ScVI6 [P-31m] / LDA / net magnetization: 0.25 μ_B/atom
SrCr2SiO6 [Cc] / PBE+U / net magnetization: 0.60 μ_B/atom
FeCoPdNi [Pmmm], -1.5% isotropic strain within the (100) plane / r2SCAN / net magnetization: 1.47 μ_B/atom; vs observed: unstrained Fe0.25Co0.25Ni0.25Pd0.25 (alloy, Fm-3m): saturation moment per atom 1.458 μB (50 K, isothermal magnetization curve)
NaNiTiO4 [Imma] / PBE+U / net magnetization: 0.14 μ_B/atom
MnFe2Co3Ni6 [Pmm2], in the MnFe2Pd3Ni6 lattice / PBEsol / net magnetization: 1.43 μ_B/atom
Mo4GaSe8 [F-43m] / PBEsol / net magnetization: 0.06 μ_B/atom
SbVBi2I2 [P-6m2], in the SbTaBi2I2 lattice / LDA / net magnetization: 0.30 μ_B/atom
Mg2MnGaO5 [Ima2] / r2SCAN / net magnetization: 0.00 μ_B/atom
AgCrO2 [C2/m] / PBEsol / net magnetization: 0.00 μ_B/atom
KBa2V3O9 [P-3m1] / PBE+U / net magnetization: 0.00 μ_B/atom
CrFePtPd [Pmm2], under +3.38% shear between [001] and [010] / vdW-DF-cx / net magnetization: 0.00 μ_B/atom
Ca2NiWO6 [Fm-3m] / PBEsol / net magnetization: 0.20 μ_B/atom
MgZn3Fe8O16 [P-4m2] / PBE+U / net magnetization: 0.00 μ_B/atom
AgPbCrF6 [P-31c] / PBE+U / net magnetization: 0.33 μ_B/atom
La2NiO4 [Fmmm], under +2.25% shear between [001] and [110] / r2SCAN / net magnetization: 0.00 μ_B/atom
MoMnCdAl9 [P-6m2] / LAK / net magnetization: 0.22 μ_B/atom
AuNi9In2 [Cmmm], 6 GPa / r2SCAN / net magnetization: 0.32 μ_B/atom
Pb2HfRuO6 [P4/mmm], 9 GPa / AM05 / net magnetization: 0.13 μ_B/atom
Fe2HfSi2 [Pbcm], -4.5% isotropic strain within the (100) plane / PBE / net magnetization: 0.21 μ_B/atom
Ru2Co2PdNi3 [Pmm2] / r2SCAN / net magnetization: 1.23 μ_B/atom
HfTiNbVN4 [P2/m] / PBE / net magnetization: 0.12 μ_B/atom
CoPd [P4/mmm] / RPBE / net magnetization: 1.14 μ_B/atom; vs observed: CoPd (phase not stated): saturation moment per atom 1.16 μB
NaTlV2O6 [C2/c] / PBE+U / net magnetization: 0.00 μ_B/atom
CoSi [Pmmn] / TPSS / net magnetization: 0.22 μ_B/atom
SbCoO2S [Pmm2], at 4.5 GPa / rev-vdW-DF2 / net magnetization: 0.00 μ_B/atom
Sc2Mn2O7 [Fd-3m] / PBE+U / net magnetization: 0.55 μ_B/atom
LuNiAl4 [Cmcm] / PBE / net magnetization: 0.00 μ_B/atom
Cs3FeZn2F9 [P6_3/mmc] / r2SCAN / net magnetization: 0.27 μ_B/atom
CoTi [P-3m1], in the CoAl lattice / rVV10 / net magnetization: 0.66 μ_B/atom
Y2Cr17C3 [R-3m] / PBE / net magnetization: 0.00 μ_B/atom
RuFe2Pd [P4/mmm], at 2 GPa / PBE (remark: doubtful) / net magnetization: 0.00 μ_B/atom
Ni3MnGeO7 [P6_3] / PBE+U / net magnetization: 0.00 μ_B/atom